Simulation summary

formula; space group; case; lab value; method; remark; result
RhNa2; Fm-3m, No. 225; external pressure of 1 GPa; -; SCAN; -; "mean density of states in a window of roughly ±0.2 eV centred on EF 1.798 states/eV per atom; mean carrier speed at the Fermi energy 1.025 10⁵ m/s; spin polarisation of the electronic states near the Fermi level -93.12 %; highest spin moment of any atom 0.838 Bohr magnetons"
InAgTi; P63/mmc, No. 194; -; -; r²SCAN+rVV10; -; formation enthalpy -0.1 eV atom⁻¹
In7P5Sb2; R3m, No. 160; -; -; PET-OMat-S (machine-learned potential); -; "Hill-averaged shear modulus GH 23.52 GPa; polycrystalline Young's modulus (Hill) 60.76 GPa; single-crystal elastic constant C11 83.83 GPa; single-crystal elastic constant C12 31.08 GPa; single-crystal elastic constant C13 27.93 GPa; single-crystal elastic constant C33 96.36 GPa"
Be3N2; P63/mmc, No. 194; -; -; PBEsol; without LO-TO splitting; maximum zone-center phonon frequency (no LO-TO splitting) 1107 cm-1
InGa2NAs2; Cm, No. 8; -; -; SOGGA11; -; mean atomic volume 20 Å^3/atom
Tl2LiKO2; Cm, No. 8; -; -; r²SCAN+D3(BJ)-ATM; -; conduction-band effective mass 0.47 m_e
K2TeBr4I2; C2/m, No. 12; -; -; optB86b-vdW; doubtful: it includes the strain energy of another functional's geometry; formation enthalpy -1.2 eV atom⁻¹
Cd2Sn2As2BiSb; C2; at 1 GPa; -; LDA; -; calculated energy band gap 0.0 eV
MgZnS2; P3m1; +3% uniaxial strain along [1-100], other dimensions held; -; PBEsol+U; -; calculated energy band gap 2.5 eV
GaMn3N; P4/mmm, No. 123; -; GaMn3N (Pm-3m): volume = 11.85 Å³/atom (diffraction); HSE06; not the ground state; mean atomic volume 14 Å^3/atom
TiIrGe; P-6m2; -0.75% uniaxial strain along [0001]; -; PBEsol+DMFT; -; "largest long-lived d-shell local moment in the paramagnetic state 0.197 Bohr magnetons; maximum equal-time d-shell moment 1.615 Bohr magnetons; quasiparticle mass enhancement factor m*/mb 1.161"
PbMg2SiP4; I-4, No. 82; -; -; mTASK; -; conduction-band effective mass 0.39 m_e